DFT (PBEsol) predicts that orthorhombic TaOS (space group #31) has a volume of 15 Å^3/atom.
SevenNet-0 (machine-learned potential) gives CoPt2NiV4 (space group Pm) a volume of 13 Å^3/atom.
DFT (r2SCAN) predicts that rhombohedral Li$_{2}$RhPtGa$_{4}$ (space group #166) has a volume of 14 Å^3/atom.
DFT (PBEsol) predicts that B2 YRh has a volume of 19 Å^3/atom. Measurements on it find a volume of 19.77 Å³/atom (diffraction).
PET-OMat-S (machine-learned potential) gives monoclinic Ga$_{3}$Al$_{2}$As$_{2}$Sb$_{3}$ (space group #8) a volume of 27 Å^3/atom.
DFT (r2SCAN) gives PtCu6 (space group R-3m) a volume of 12 Å^3/atom.
optB88-vdW gives AlCu (space group R-3m) a volume of 14 Å^3/atom. In the lab, AlCu (C2/m) shows a volume of 14.03 Å³/atom (diffraction).
DFT (LDA) gives monoclinic In$_{4}$Ga$_{2}$P$_{3}$Sb$_{3}$ (space group #8) ((001) in-plane biaxial strain of +1.6%) a volume of 28 Å^3/atom.